Simulation summary

- Th₃Au₄ intermetallic (space group R3̄): DFT (r2SCAN) lattice constant a 13.80 Å, lattice constant c 6.288 Å, density 14.26 g/cm³, mean distance to the nearest neighbour 3.019 Å
- Sn₂CuO₃ (tin copper oxide) (space group Cmm2): PBE+D3(BJ) lattice constant a 5.421 Å, lattice constant b 16.26 Å, lattice constant c 4.502 Å, density 5.842 g/cm³, mean distance to the nearest neighbour 2.048 Å
- CrNi₃Ge₂ (chromium nickel germanide) (space group Pnma): DFT (PBE) lattice constant a 6.084 Å, lattice constant b 3.618 Å, lattice constant c 13.89 Å
- Pb₄Mn₂O₇ (lead manganese oxide) (space group Cmce): PBE+U lattice constant a 14.12 Å, lattice constant b 5.523 Å, lattice constant c 10.84 Å
- GeSiO4 (space group Cmmm), -1.2% uniaxial strain along [001]: DFT (PBEsol) lattice constant a 6.089 Å, lattice constant b 6.150 Å, lattice constant c 2.752 Å, density 5.309 g/cm³, mean distance to the nearest neighbour 1.805 Å, shortest distance from Ge to its first shell of neighbours 1.850 Å
- PtNiCu₆ intermetallic (space group P4/mmm), biaxial ε_∥ = +3%, (001) plane: DFT (PBE) lattice constant a 3.792 Å, lattice constant c 6.927 Å, density 10.59 g/cm³, mean distance to the nearest neighbour 2.542 Å, shortest distance from Cu to its first shell of neighbours 2.515 Å, longest distance from Cu to its first shell of neighbours 2.681 Å
- MoPt₂Si₃ (molybdenum platinum silicide) (space group Pmc2₁): DFT (PBE) lattice constant a 3.514 Å, lattice constant b 9.244 Å, lattice constant c 5.524 Å, density 10.55 g/cm³, mean distance to the nearest neighbour 2.452 Å, shortest distance from Si to its first shell of neighbours 2.405 Å [measured: a = 3.484, b = 9.151, c = 5.482 Å (293 K, diffraction, on the paper's own axes)]
- As₂Ga₅P₂Sb (space group R3m), biaxial ε_∥ = -0.8%, (101̄0) plane: DFT (PBE) lattice constant a 4.071 Å, lattice constant c 49.46 Å, density 4.819 g/cm³, mean distance to the nearest neighbour 2.436 Å, shortest distance from Sb to its first shell of neighbours 2.568 Å, longest distance from Sb to its first shell of neighbours 2.667 Å
- Pd₄AuAgSn₄ intermetallic (space group Pm): DFT (r2SCAN) lattice constant a 5.641 Å, lattice constant b 4.498 Å, lattice constant c 7.703 Å, density 10.24 g/cm³, mean distance to the nearest neighbour 2.707 Å, β of the conventional cell 90.51 °
- Cd₅ZnS₆ (cadmium zinc sulfide) (space group P3m1), biaxial ε_∥ = +0.5%, (0001) plane: DFT (PBEsol) lattice constant a 4.079 Å, lattice constant c 19.91 Å, density 4.746 g/cm³, mean distance to the nearest neighbour 2.474 Å, shortest distance from S to its first shell of neighbours 2.324 Å, longest distance from S to its first shell of neighbours 2.528 Å
- LaHfN₂ (lanthanum hafnium nitride) (space group P4/mmm): DFT (PBEsol) lattice constant a 3.458 Å, lattice constant c 4.871 Å, density 9.845 g/cm³, mean distance to the nearest neighbour 2.436 Å
- PtCu₃Al₄ intermetallic (space group P4/mmm): DFT (PBEsol) lattice constant a 3.092 Å, lattice constant c 11.25 Å, density 7.620 g/cm³, mean distance to the nearest neighbour 2.589 Å, shortest distance from Pt to its first shell of neighbours 2.630 Å, longest distance from Pt to its first shell of neighbours 3.092 Å